DFT results

With r2SCAN meta-GGA, we obtain for Li6Si2O7 in R-3 a net spin moment of 0.00 Bohr magnetons per atom.

Calculations on the (120) face of orthorhombic SnZn₂SiN₄ in Pna2₁ with r²SCAN+rVV10 yield a surface energy per unit area of 1.93 J/m².

Calculations on monoclinic CoPdO₂ (cobalt palladium oxide) in C2/m with r²SCAN+U yield a calculated band gap of 0.34 eV. As measured, CoPdO2 (delafossite, R-3m) has a band gap of 0 eV (metallic, no gap).

With r2SCAN meta-GGA, we obtain for monoclinic V₁₇S₃₂ (vanadium sulfide) in C2/m a max. atomic moment of 1.76 Bohr magnetons, a magnetisation μ0M of 0.28 T, an unsigned degree of spin polarisation at EF of 100 % and a FM stabilisation energy against the most favourable competing order of 5 meV per magnetic atom.